Calculations on Hf2Nb2CrC5 (#160) with PBEsol yield a volume of 10.9 Å³ per atom.
With PBE+D3(BJ), we obtain for ordered Hf0.5Zr0.5Cl4 (#3) (-1% (100) biaxial strain) a volume of 26.9 Å³ per atom.
With SevenNet-l3i5 (machine-learned potential), we obtain for Os (#194) (+3% (11-20) biaxial strain) a volume of 14.8 Å³ per atom. Experimentally, unstrained Os (P63/mmc) has a volume of 13.99 Å³/atom (diffraction).
With PBEsol, we obtain for Ni3AgCuIn (#187) (at a pressure of 10 GPa) a volume of 12.5 Å³ per atom.
With SevenNet-0 (machine-learned potential), we obtain for TiCoNiSi6 (#156) (uniaxial strain ∥ [1-100]: +2%) a volume of 14.3 Å³ per atom.
With PBEsol, we obtain for ordered Hf0.5Zr0.5O2 (#115) (+1.5% (100) biaxial strain) a volume of 11.2 Å³ per atom.
Calculations on ZnS (#156) (+1.2% (0001) biaxial strain) with Stillinger-Weber (force field) yield a volume of 20.0 Å³ per atom. Experimentally, unstrained ZnS (P63mc) has a volume of 19.81 Å³/atom (diffraction).
Calculations on Si-XII (uniaxial strain ∥ [0001]: +1%) with SCC-DFTB (tight binding) yield a volume of 18.3 Å³ per atom. Experimentally, unstrained Si (Fd-3m) has a volume of 20.02 Å³/atom (300 K, diffraction).
Calculations on Sc4IrPtGa2 (#166) (-1.6% (0001) biaxial strain) with PBEsol yield a volume of 17.1 Å³ per atom.
Calculations on MgBeO2 (P3m1) (+1.5% uniaxial strain along [1-100]) with LDA yield a volume of 9.2 Å³ per atom.
Calculations on C3Si7 (#160) with r2SCAN yield a volume of 13.6 Å³ per atom.
With r2SCAN, we obtain for δ-NbNi3 (+1.5% (001) biaxial strain) a volume of 12.3 Å³ per atom. In the lab, unstrained NbNi3 (Pmmn) shows a volume of 12.32 Å³/atom (diffraction).
With PBEsol, we obtain for Zn3Ga2O6 (#160) a volume of 11.1 Å³ per atom.
With rev-vdW-DF2, we obtain for TaMoCN (#8) a volume of 10.7 Å³ per atom.
With LDA, we obtain for CoPt2NiSi4 (#6) a volume of 13.0 Å³ per atom.
Calculations on Zr4Al2CO (#164) with MACE-MPA-0 (machine-learned potential) yield a volume of 16.8 Å³ per atom.